{"formula": "Ag2ClBr", "sg": "Imma", "case": "+3.6% biaxial strain in the (001) plane, other dimensions held", "xc": "GGA-PBE", "strain energy [meV per atom]": 13.01, "average in-plane stress (tensile positive) [GPa]": 2.537}
{"formula": "GeSSe", "case": "sheet", "xc": "HSE03", "theoretical min. direct gap [eV]": 0.844}
{"formula": "PbHfO₃ (lead hafnate)", "sg": "I4/m", "xc": "GGA-PBE", "volume per atom [Å³/atom]": 17.6, "observed": "PbHfO3 (Pbam): volume 13.97 Å³/atom (diffraction)"}
{"formula": "Sc₂BiLaO₆", "sg": "P-3m1", "case": "in the LaYSc₂O₆ lattice", "xc": "GGA-PBEsol", "mean NN distance [Å]": 2.091, "average nearest-neighbor distance at the 6-coordinate Bi site [Å]": 2.354}
{"formula": "Bi2CrCoO6", "sg": "P4mm", "xc": "GGA-PBEsol", "electronic DOS in a window of about ±0.2 eV centered on the Fermi energy [states/eV per atom]": 0.348, "degree of spin polarisation around EF [%]": 78.01, "largest local magnetic moment (spin contribution) [Bohr magnetons]": 2.506}
{"formula": "Al₃VO₆", "sg": "R3", "xc": "GGA-PBE", "magnetic moment [Bohr magnetons per atom]": 0.20}
{"formula": "W₂Si₃C₅", "sg": "P3m1", "xc": "LDA", "electronic DOS in a window of about ±0.2 eV centered on the Fermi energy [states/eV per atom]": 0.354}
{"formula": "Ti₄GeSi₇", "sg": "C2", "xc": "rev-vdW-DF2", "electronic DOS in a window of about ±0.4 eV centered on the Fermi energy [states/eV per atom]": 0.347}
{"formula": "Ni₂Pd₃PtFe₂", "sg": "Pmm2", "xc": "EAM (force field)", "remark": "without LO-TO splitting", "highest phonon wavenumber at q = 0 (without LO–TO splitting) [cm-1]": 249}
{"formula": "ScNbO₄ (scandium niobate)", "sg": "P-4m2", "case": "P = 10 GPa", "xc": "GW (G₀W₀@PBE)", "theoretical min. direct gap [eV]": 3.348, "observed": "ScNbO4 (monoclinic wolframite-type, P2/c) at ambient pressure: band gap 4.8 eV (powder, UV-vis diffuse reflectance)"}
{"formula": "MgZnNF", "sg": "P-6m2", "case": "-3% biaxial strain in the (0001) plane", "xc": "GGA-PBE", "strain energy [meV per atom]": 20.28, "average in-plane stress (tensile positive) [GPa]": -8.908}
{"formula": "TaVO5", "sg": "Pm", "case": "on the lattice of TaNbO5", "xc": "GGA-PBE", "theoretical energy gap [eV]": 0.51}
{"formula": "GaCu₂ScO₄", "sg": "P-3m1", "xc": "GGA-PBEsol", "theoretical min. direct gap [eV]": 1.532}
{"formula": "AlGa₂PSb₂", "sg": "P3m1", "xc": "PET-MAD-S 1.6 (machine-learned potential)", "softest optical mode frequency at q = 0 (negative if unstable) [cm-1]": 47.08}
{"formula": "Al₂GaInO₆", "sg": "R3", "case": "biaxially strained by -3.6% in the (0001) plane", "xc": "LDA", "effective mass of electrons [mₑ]": 0.36}
{"formula": "InYN₂", "sg": "Pm", "xc": "GGA-PBE", "theoretical min. direct gap [eV]": 1.155}